Computed values

- C₁₈H₁₆Cl₂N₄Pd (P1̄), at a pressure of 0.5 GPa: r²SCAN+D3(BJ) (remark: doubtful) electron effective mass 7.89 m_e
- Zr₆Ge₂N (P3̄1m): r²SCAN bulk modulus 104 GPa
- In₂AgAu₂Pd (R3m): HSE (remark: doubtful: it includes the strain energy of another functional's geometry) formation energy -0.16 eV/atom
- CsCl-type RuTi: HSE volume 14.3 Å³/atom [experimental value: volume 14.47 Å³/atom (diffraction)]
- CsAgAu2Se2 (C2/c): MS0 (remark: doubtful: it includes the strain energy of another functional's geometry) energy relative to the C2/m order with 67% unlike pairs 3.525 meV/atom
- NiFe₂Mn (P4/mmm), -0.8% isotropic strain within the (001) plane: GGA-PBEsol (remark: doubtful) strain normal to the (001) plane 0.749 %
- Li5NBr2 (Immm): HSE lattice constant a 3.883 Å, lattice constant b 6.018 Å, lattice constant c 11.73 Å, density 2.527 g/cm³, mean distance to the nearest neighbour 2.101 Å [experimental value: a = 6.024, b = 11.796, c = 3.907 Å (powder X-ray diffraction, on the paper's own axes)]
- Mg₅HgSe₄Te₂ (P3m1): HSE formation energy -1.10 eV/atom
- manganese aluminum boride MAB phase, +1.2% isotropic strain within the (100) plane: GGA-PBEsol magnetic moment 0.17 μB/atom
- Mo₂ZrSiC₄ (P3m1), +1% isotropic strain within the (112̄0) plane: r²SCAN volume 13.1 Å³/atom
- Co₄HfSc₃ (Pmmm), -1.5% isotropic strain within the (001) plane: BEEF-vdW density of states within about 0.2 eV of the Fermi level 0.439 states/eV per atom, spin polarisation near the Fermi level 45.01 %, largest spin moment on one atom 0.595 μB
- PdFe₇ (Pmmm): MACE-MPA-0 (machine-learned potential) formation energy 0.04 eV/atom